First-principles data

HSE06@PBE gives Ge1 O8 Si2 Sn1 [#5] (+3.6% isotropic strain within the (001) plane) a calculated band gap of 5.29 eV.

GGA-PBEsol predicts that C1 Ge1 Si2 [#156] (uniaxial strain ∥ [11-20]: +0.8%) has a calculated band gap of 0.00 eV.

GGA-PBEsol predicts that ordered W0.6Mo0.4Si2 [#12] (uniaxial strain ∥ [010]: +2%) has a calculated band gap of 0.00 eV.

GW (G0W0@PBE) gives F4 Na1 Tl1 [#166] a calculated band gap of 5.31 eV.

GGA-PBE gives Ag3CdNiSe4 [P-43m] (spins alternating (110) planes) a calculated band gap of 0.00 eV.

HSE predicts that BiSbS3 [C2] (+1.2% biaxial strain in the (100) plane) has a calculated band gap of 1.95 eV.

PBE+D3(BJ) predicts that ordered WS1.25Se0.75 [#8] (ordered Cm structure with 35% unlike-atom pairs) has a calculated band gap of 0.87 eV.

r2SCAN+rVV10 gives AlB7N8 [Cm] a calculated band gap of 2.30 eV.

r²SCAN gives S7 Se1 Sn3 V1 [#156] (-1% isotropic strain within the (0001) plane) a calculated band gap of 0.00 eV.

GGA-PBEsol gives Ge1 Si5 [#12] (+3.6% biaxial strain parallel to (100), zero out-of-plane strain) (remark: doubtful: the gap is so narrow that the bands may be crossed or inverted) a calculated band gap of 0.09 eV.

In the lab, AlAs (F-43m) shows a band gap of 2.16 eV. PBEsol+D3(BJ) predicts that rock-salt aluminum arsenide has a calculated band gap of 0.00 eV.

vdW-DF predicts that C1 Cr2 Mn2 [#123] has a calculated band gap of 0.00 eV.

In the lab, HfS0.4Se1.6 (alloy, CdI2-type layered hexagonal, P-3m1) shows a band gap of 1.35 eV (300 K, optical absorption). GGA-PBE gives ordered HfS0.4Se1.6 [#164] (ordered P-3m1 structure with 10% unlike-atom pairs) a calculated band gap of 0.31 eV.

PBE0@PBE gives ordered Hf0.5Zr0.5S2 [#59] a calculated band gap of 2.52 eV.

GGA-PBE gives Na3AuO2 [R-3c] a calculated band gap of 2.18 eV.

HSE06@PBE gives BaCaZr2O6 [Amm2] a calculated band gap of 5.24 eV.

GGA-PBEsol gives Ti4MoN5 [R-3m] (-3% uniaxial strain along [0001]) a calculated band gap of 0.00 eV.

Experiment gives C (Fd-3m) a band gap of 5.6 eV (diamond, 300 K). RPBE gives cubic diamond (carbon) a calculated band gap of 4.10 eV.

GGA-PBEsol predicts that Ga6 Mn1 [#63] (in the MnAl6 lattice) has a calculated band gap of 0.00 eV.

GGA-PBE predicts that Hf1 O6 Si1 Sn1 [#3] (+1% isotropic strain within the (001) plane) has a calculated band gap of 3.31 eV.

HSE06@PBE predicts that HfMoO5 [Pm] (-3% uniaxial strain along [100]) has a calculated band gap of 1.88 eV.

Experimentally, unstrained BaF2 (Fm-3m) has a band gap of 10.5 eV. PBEsol0 gives cubic barium fluoride [#225] (uniaxial strain ∥ [111]: -0.8%) a calculated band gap of 9.29 eV.

HSE06@PBE predicts that GeSi2O6 [C222] (+1% uniaxial strain along [100]) (remark: doubtful: the step to a band edge, which was taken from another method's bands, may not hold here) has a calculated band gap of 6.68 eV.

GGA-PBEsol predicts that C1 Si7 [#115] has a calculated band gap of 0.00 eV.

HSE gives tetragonal perovskite strontium zirconate a calculated band gap of 5.29 eV.

r2SCAN+D3(BJ) predicts that Hf1 Pt1 Te4 [#10] (P = 4 GPa) has a calculated band gap of 0.00 eV.

SCAN gives As4 I1 K1 O6 [#191] a calculated band gap of 2.77 eV.

GGA-PBE gives ordered Cd0.5Zn0.5Te [#156] (uniaxial strain ∥ [1-100]: -0.8%) a calculated band gap of 0.79 eV.

GFN1-xTB (tight binding) predicts that C1 N4 Si2 [#41] has a calculated band gap of 3.82 eV.

GLLB-SC predicts that ordered Ge0.25Si0.75 [#8] has a calculated band gap of 0.97 eV.

GGA-PBEsol predicts that Hf1 O8 Si2 Zr1 [#21] (in the HfZrTi2O8 lattice) has a calculated band gap of 3.56 eV.

GGA-PBEsol predicts that BaSrHf2O6 [R3m] has a calculated band gap of 3.66 eV.